As measured, FeSi2 (Cmce) has a work function of 4.7 eV (film, ultraviolet photoelectron spectroscopy). When the (110) gamma-FeSi2 surface (film 3.8 angstroms in thickness) is calculated with r²SCAN+rVV10, the work function is 4.76 eV.
When a neutral missing O atom in Au2 Ba5 O8 in No. 139 (30-atom simulation cell, with respect to the elemental phases) is calculated with HSE06 (remark: doubtful: it includes the strain energy of another functional's geometry), the formation energy is 2.21 eV.